Simulation summary

DFT (PBEsol) run on Ca5Cu in P4/mmm, #123 finished: volume = 33.4 Å³/atom
r2SCAN meta-GGA run on Ru3PtAl4 in Pmmm, #47 finished: wavenumber of the lowest-lying optical phonon at the Brillouin zone centre (negative if imaginary) = 100.5 cm⁻¹
PET-OMAD-S (machine-learned potential) run on Sc2Ti3N4 in P-3m1, #164 finished: ΔEf = -1.85 eV/atom
vdW-DF3-opt2 run on HfO2 in Pca21, #29, -4.5% [001] uniaxial strain finished: volume = 10.8 Å³/atom [experiment: unstrained HfO2 (P21/c): volume 11.53 Å³/atom (diffraction)]
SevenNet-0+D3(BJ) (machine-learned potential) run on CaHfSi2O7 in C2, #5 finished: Hill shear modulus = 60.44 GPa, Young's modulus E in the Hill approximation = 158.0 GPa, Poisson's ratio (Voigt–Reuss–Hill average) = 0.307, longitudinal sound velocity vl (polycrystalline) = 6.785 km/s, polycrystalline transverse sound velocity = 3.580 km/s, elastic-constant Debye temperature TD = 515.1 K
HSE06 hybrid DFT run on Ni6SiGa in P4/mmm, #123 (remark: doubtful) finished: ΔEf = -0.40 eV/atom
HSE06 hybrid DFT run on RbC in P-62m, #189 finished: calculated band gap = 4.65 eV
DFT-LDA run on YFeSi in P4/nmm, #129 finished: volume = 16.7 Å³/atom